How well do first-principles methods describe K7BaLu2B15O30 (R32)?

Volume. Calculations give 13.82 Å³/atom with r2SCAN. In the lab it is 13.82 Å³/atom (296 K, diffraction).